Simulation summary

compound & space group & system & observed & functional & result \\
\hline
NaBaZrBiO₆ & F4̄3m, no. 216 & +2.4% (001) biaxial strain & - & HSE06@PBE & calculated band gap 2.4 eV \\
Co & Fm-3m & - & Co (cubic close-packed (fcc), nanocrystalline, Fm-3m): ordered moment 1.8 μB (film, 21.6 nm, for Co, 300 K, SQUID magnetometry) & r2SCAN meta-GGA & density of states N(E) averaged over approximately EF ± 0.2 eV 0.645 states/eV per atom; average electron speed at the Fermi level 5.393 10⁵ m/s; spin polarization around the Fermi energy -60.78 %; largest local magnetic moment (spin contribution) 1.870 μB \\